DFT results

* orthorhombic CaTeO4 [#60], zinc substitutional on calcium, sublattice concentration 1/8: HSE06 calculated width of the largest electronic gap close to EF 4.222 eV, calculated HOMO-LUMO energy gap ΔEHL 4.222 eV
* triclinic Sc2Te3 [#2], sulfur substitutional on tellurium (site 1 of 6), sublattice concentration 1/24: r²SCAN calculated width of the largest electronic gap close to EF 0.435 eV, calculated HOMO-LUMO energy gap ΔEHL 0.435 eV
* tetragonal HfGeO4 [#141], neutral vacant oxygen site, supercell of 36 atoms: HSE06 calculated width of the largest electronic gap close to EF 4.241 eV, calculated HOMO-LUMO energy gap ΔEHL 4.241 eV
* tetragonal In2Ga3AlAs6 [#115]: r²SCAN+D3(BJ) calculated width of the largest electronic gap close to EF 0.655 eV, calculated HOMO-LUMO energy gap ΔEHL 0.655 eV
* orthorhombic MgGeN2, arsenic substitutional on nitrogen (site 2 of 2), sublattice concentration 1/16: DD-r²SCANH calculated width of the largest electronic gap close to EF 3.886 eV, calculated HOMO-LUMO energy gap ΔEHL 3.886 eV [experiment: MgGeN2 (Pna21): band gap = 4.28 eV (film, optical transmittance)]
* Ba4Sn3O10 [I4/mmm]: CAM-B3LYP calculated width of the largest electronic gap close to EF 6.223 eV, calculated HOMO-LUMO energy gap ΔEHL 6.223 eV
* orthorhombic MoSSe [#51], neutral vacant sulfur site, supercell of 24 atoms: DD-PBE0 calculated width of the largest electronic gap close to EF 0.543 eV, calculated HOMO-LUMO energy gap ΔEHL 0.543 eV [experiment: MoSSe (P3m1): optical gap = 1.78 eV (film, 1 layer, 0 K, photoluminescence of the neutral exciton)]
* tetragonal BaZrO3 [#140]: r²SCAN+rVV10 calculated width of the largest electronic gap close to EF 3.757 eV, calculated HOMO-LUMO energy gap ΔEHL 3.757 eV [experiment: BaZrO3 (Pm-3m): optical gap = 4.76 eV (assuming an indirect gap, at an unstated temperature, from a Tauc plot of transmission, on a single crystal)]
* lithium niobite (LiNbO2), antimony substitutional on niobium, sublattice concentration 1/8: HISS calculated width of the largest electronic gap close to EF 1.278 eV, calculated HOMO-LUMO energy gap ΔEHL 0.791 eV
* Bi5SbS4Te5 [P1], neutral Bi-on-Te antisite (next to 2 Bi and 1 Sb), 30-atom cell: HSE06+D3(BJ) calculated width of the largest electronic gap close to EF 0.381 eV, calculated HOMO-LUMO energy gap ΔEHL 0.000 eV
* monoclinic LiVF6 [#12], oxygen substitutional on fluorine (site 2 of 2), doped with 4.17% oxygen: HISS (remark: doubtful) calculated width of the largest electronic gap close to EF 4.201 eV
* rhombohedral MgCd3S2Se2 [#160]: HSE06 calculated width of the largest electronic gap close to EF 1.830 eV, calculated HOMO-LUMO energy gap ΔEHL 1.830 eV
* rhombohedral Eu3B2O6 [#167], neutral vacant oxygen site, supercell of 44 atoms: HSE06 calculated width of the largest electronic gap close to EF 2.233 eV, calculated HOMO-LUMO energy gap ΔEHL 2.233 eV, total spin moment ms of the cell 84 μB, maximum spin magnetic moment on a single atom 6.846 μB
* tetragonal LiMnSb [#129], sulfur substitutional on antimony, sublattice concentration 1/8: HSE06 calculated width of the largest electronic gap close to EF 1.065 eV, calculated HOMO-LUMO energy gap ΔEHL 0.000 eV
* NbCl3Br [C2/m], neutral Cl vacancy (2-fold site), 30-atom cell: r²SCAN+rVV10 calculated width of the largest electronic gap close to EF 1.039 eV, calculated HOMO-LUMO energy gap ΔEHL 0.000 eV
* monoclinic C6NH6Br3 [#11], neutral vacant carbon site (site 6 of 6), supercell of 32 atoms: HSE06@PBE calculated width of the largest electronic gap close to EF 2.449 eV, calculated HOMO-LUMO energy gap ΔEHL 1.547 eV